First-principles data

Q: What does revPBE give for NbW [Pm-3m, No. 221]?
A: The average DOS within approximately ±0.2 eV of the Fermi level is 0.632 states/eV per atom and the average Fermi velocity is 7.651 10⁵ m/s.

Q: What does GFN1-xTB (tight binding) give for TiN ((110) plane strained biaxially by +0.75%)?
A: The cell volume per atom is 9 Å³/atom.
Measurements on unstrained TiN (Fm-3m) find a volume of 9.49 Å³/atom (diffraction).